DFT results

Al3V3N8 [P-6], neutral vacancy on the nitrogen sublattice (v(N)) (next to 3 Al), 28-atom cell, chemical potentials of the pure elements by GGA-PBE (remark: doubtful: it includes the strain energy of another functional's geometry) → E_f 2.3 eV
β-NiAl(110), thickness t = 10.1 Å by GGA-PBEsol → work function φ 4.8 eV; vs measured: work function 4.81 eV (CsCl structure (B2), (110) face, photoemission low-energy cutoff)
CsK [P4/mmm] by GGA-PBEsol → calculated density 1.654 g cm⁻³, nearest-neighbor distance averaged over all atoms 4.827 Å, min. internuclear distance 4.827 Å
InGaNAs [Pmm2], Si substituting for As, under -2% of biaxial strain in the (100) plane (on the ordered crystal's own axes), 25% Si by GGA-PBEsol → unit-cell edge length a 3.521 Å, lattice constant b 3.776 Å, c-axis length 5.344 Å, mean dopant–neighbour distance over the 4 closest atoms 2.417 Å, ΔV/V (per-atom volumes) -2.879 %
B2 CoAl(110), thickness t = 9.9 Å by r²SCAN (remark: doubtful: it includes the strain energy of another functional's geometry) → specific surface energy 2.4 J/m^2
Sb2Ge2Se5 [P-3m1] by LDA (remark: doubtful) → modulus of rigidity (Hill average) 35.81 GPa, Hill Young's modulus E_H 87.34 GPa, c11 114.6 GPa, c12 27.63 GPa, c13 31.86 GPa, c33 67.59 GPa
SnReS4 [P-6m2], Sb substituting for S (next to 3 Re), 1 in 16 by PBE+D3(BJ) → density of states N(E) averaged over approximately E_F ± 0.4 eV 0.343 states/eV per atom
t-HfO2(100), thickness t = 3.6 Å by GGA-PBEsol → calculated smallest direct gap 4.013 eV; vs measured: bulk HfO2 (phase not stated): smallest direct gap 5.9 eV
LaNiSi [I41md], (100) surface, 10.5 Å film by GGA-PBE → work function φ 3.4 eV
CeAl3(111) [Pm-3m], thickness t = 5.0 Å by r²SCAN → nearest-neighbor distance averaged over all atoms 2.860 Å, separation of the film's two opposite outermost atomic planes 3.089 Å, min. internuclear distance 2.783 Å
AlB2-type TiB2 [P6/mmm], neutral O interstitial, 24-atom cell by MS2 → density of states N(E) averaged over approximately E_F ± 0.4 eV 0.182 states/eV per atom
Sc2InAlGaN5 [C2/m] by LDA (remark: doubtful: it includes the strain energy of another functional's geometry) → formation energy referenced to the R-3m phases of Sc2InAl2N5 and Sc2InGa2N5 3.792 meV atom⁻¹